Computed values

ZrAuGa (space group F-43m)
functional: LDA
volume per atom: 19.6 A^3/atom

Cs2FeCdC6N6 (space group Fm-3m, #225)
functional: PBEsol
volume per atom: 19.0 A^3/atom

HfZr3C4 (space group Cmmm)
functional: PBEsol
volume per atom: 12.6 A^3/atom

TeO3 (space group R-3c), at 2 GPa
functional: PBEsol
volume per atom: 11.4 A^3/atom
expt.: TeO3 (R-3c) at ambient pressure: volume = 11.27 Å³/atom (diffraction)

ordered TiS0.5Se0.5Te (space group Pm, #6)
functional: r2SCAN+D3(BJ)
volume per atom: 23.9 A^3/atom

KNa2Au3SbP (space group R3m, #160)
functional: PET-OMat-S+D3(BJ) (machine-learned potential)
volume per atom: 23.9 A^3/atom

ordered LiTa0.5Nb0.5O3 (space group Imm2, #44)
functional: r2SCAN
volume per atom: 12.4 A^3/atom

Ba3As2Bi (space group P-62m, #189)
functional: PBEsol
volume per atom: 37.9 A^3/atom

NaLuPoTe (space group P3m1, #156), 3:3 superlattice
functional: PBEsol
volume per atom: 30.9 A^3/atom

CaPt3Si (space group I4mm, #107)
functional: PBEsol
volume per atom: 17.5 A^3/atom

KCdP (space group P4/nmm, #129)
functional: PBEsol
volume per atom: 25.0 A^3/atom

Ba4SeTe3 (space group Pmmm), at 6 GPa
functional: LDA
volume per atom: 34.5 A^3/atom

SrNi2Ga3 (space group P6/mmm, #191)
functional: PET-OMat-S (machine-learned potential)
volume per atom: 17.2 A^3/atom

HfZr2SiC4 (space group P3m1, #156), biaxial ε_∥ = +0.75%, (11-20) plane
functional: r2SCAN
volume per atom: 15.0 A^3/atom

Sb4BNAs4 (space group I-4, #82)
functional: AM05
volume per atom: 21.7 A^3/atom

Au10ZnAg (space group C2/m, #12)
functional: r2SCAN
volume per atom: 17.2 A^3/atom

HfRuRhGa (space group F-43m, #216), biaxial ε_∥ = +1.5%, (001) plane
functional: SCAN
volume per atom: 15.1 A^3/atom

ScAlTa2O8 (space group Imm2, #44)
functional: PBEsol
volume per atom: 11.0 A^3/atom

Y2Sc2CAs2 (space group I4/mmm, #139)
functional: PET-OMAD-S (machine-learned potential)
volume per atom: 19.7 A^3/atom

Sb2N4SeS3 (space group Cm)
functional: r2SCAN+D3(BJ)
volume per atom: 23.5 A^3/atom

WTe3Se8 (space group R-3m, #166), external pressure of 4 GPa
functional: r2SCAN+rVV10
volume per atom: 24.6 A^3/atom

ordered ScZr0.5Ti0.5In (space group P-3m1, #164)
functional: PET-OMat-S (machine-learned potential)
volume per atom: 21.9 A^3/atom

NaGaO2 (space group R-3m), +1% biaxial strain in the (0001) plane
functional: PET-OMat-S (machine-learned potential)
volume per atom: 10.9 A^3/atom
expt.: unstrained NaGaO2 (Pna21): volume = 13.12 Å³/atom (diffraction)

Zn2GaBiO6 (space group R3, #146)
functional: HSE06
volume per atom: 11.0 A^3/atom

La3Cd2 (space group I4/mmm, #139)
functional: MS0
volume per atom: 30.8 A^3/atom

Hf2GaZn3 (space group R-3m, #166)
functional: optB88-vdW
volume per atom: 16.7 A^3/atom

V3S2Se3Te (space group Cm, #8)
functional: rVV10
volume per atom: 20.8 A^3/atom

CsBrF6 (space group R-3m, #166), biaxial ε_∥ = +2.25%, (11-20) plane
functional: LDA
volume per atom: 16.5 A^3/atom
expt.: unstrained CsBrF6 (R-3): volume = 17.48 Å³/atom (diffraction)

HfZr2Co3Zn3In3 (space group Imm2, #44), biaxial ε_∥ = +0.5%, (001) plane
functional: HSE06
volume per atom: 16.1 A^3/atom

Li2GeSe2Te (space group Imm2, #44), biaxial ε_∥ = +3%, (001) plane
functional: r2SCAN
volume per atom: 26.5 A^3/atom

TaV5W2 (space group I4/mmm, #139)
functional: r2SCAN+SOC
volume per atom: 14.5 A^3/atom

FeNi5Te6 (space group R-3, #148)
functional: r2SCAN
remark: doubtful
volume per atom: 19.1 A^3/atom